Crystal  Symmetry  experiment  Method  Volume [Å³ per atom]
Li2Ge4O9  Pca2_1, orthorhombic  volume 11.36 Å³/atom (298 K, diffraction)  DFT (r2SCAN)  11.4
AgGaP2O7  P2_1/c, monoclinic  -  DFT (r2SCAN)  12.0